## W2B (tungsten hemiboride) (space group No. 140)
r2SCAN results
atomic volume: 12.3 Å3/atom
lab value: volume = 12.26 Å³/atom (diffraction)

## P21/m Ir4Si5(001) on P63/mmc YCuO2(10-10)
r2SCAN+rVV10 results
minimum atom–atom distance between film and substrate: 1.62 Å
interfacial dipole: 1.47 eV

## Zn0.3125Cd0.6875Se/Hg0.4375Zn0.25Mg0.3125S0.3125Se0.6875 on InP(001)
HSE06 with spin–orbit coupling results
conduction band discontinuity ΔEc (positive if higher in the second layer): -0.230 eV
valence band discontinuity ΔEv (positive if higher in the first layer): 0.143 eV
calculated energy gap of the first layer: 1.56 eV
calculated energy gap of the second layer: 1.47 eV

## P63/mmc InGaO3(0001) on R-3 CrBr3(0001)
r2SCAN+rVV10 results
W_sep: 0.206 J/m2
minimum atom–atom distance between film and substrate: 3.20 Å
interfacial dipole: 0.149 eV

## Ag(111)–rock salt-structured ZrC(110) interface
r2SCAN+rVV10 results
vertical distance across the interface: 2.31 Å

## Fm-3m Co(111) on Pnma SrZnO2(001)
r2SCAN+rVV10 with HSE06 band edges results
remark: this method failed a lab check: a barrier's change between two metals on one substrate
φBn: 0.798 eV
φBp: 3.06 eV

## Fm-3m Ag(110) on Cmcm InPO4(112), fit 2
r2SCAN+rVV10 with HSE06 band edges results
remark: this method failed a lab check: a barrier's change between two metals on one substrate
φBn: 1.16 eV
φBp: 3.37 eV

## P63mc CdSe(11-20) on Pnna GeAsSe(001)
r2SCAN+rVV10 results
W_sep: 0.221 J/m2
minimum atom–atom distance between film and substrate: 3.52 Å
interfacial dipole: 0.0457 eV

## cubic PtP2(110)/cubic SrTiO3(110) interface, fit 2
r2SCAN+rVV10 with HSE06 band edges results
valence band discontinuity ΔEv (positive if higher in the film): 2.33 eV
conduction band discontinuity ΔEc (positive if higher in the film): 0.750 eV

## tetragonal RuIn3(100)/tetragonal TeO2(110) interface
r2SCAN+rVV10 with HSE06 band edges results
valence band discontinuity ΔEv (positive if higher in the film): 0.926 eV
conduction band discontinuity ΔEc (positive if higher in the film): -2.64 eV

## cubic PrHg(110) contact on cubic BeTe(110)
r2SCAN+rVV10 with HSE06 band edges results
remark: this method failed a lab check: a barrier's change between two metals on one substrate; 4f levels left out
φBn: 1.08 eV
φBp: 1.31 eV

## tetragonal ZrO2(100)/rhombohedral Cs2O(0001) interface, fit 2
r2SCAN+rVV10 with HSE06 band edges results
valence band discontinuity ΔEv (positive if higher in the film): -0.681 eV
conduction band discontinuity ΔEc (positive if higher in the film): 2.74 eV